We ran HSE06 on the (11-20) surface of Ti2CSb (R-3m) (9.6 Å film) and found that its calculated Eg is 0.00 eV. We ran LDA on RbNa₂TaSe₄ (I4̄2m) and found that its calculated Eg is 1.91 eV. We ran r2SCAN on MgZr₃Ir₂NiAlGa (Pm) and found that its calculated Eg is 0.00 eV. We ran PBEsol on a two-dimensional crystal of W₂S₃Se (Pc) (1-layer) and found that its calculated Eg is 1.85 eV. When ZrTe2 (R-3m) is calculated with rVV10, the calculated Eg is 0.00 eV. When a two-dimensional crystal of Ga₂S₃ (gallium(III) sulfide) (Cmc2₁) (2L) is calculated with HISS, the calculated Eg is 3.36 eV. Experiment gives bulk Ga2S3 (monoclinic, Cc) a band gap of 3.05 eV (single crystal, 300 K, thermoreflectance). When ScHf₂Si₂ (P4/mbm) is calculated with HSE03+SOC, the calculated Eg is 0.00 eV. When MnFeSn4 (I422) is calculated with HISS, the calculated Eg is 0.00 eV.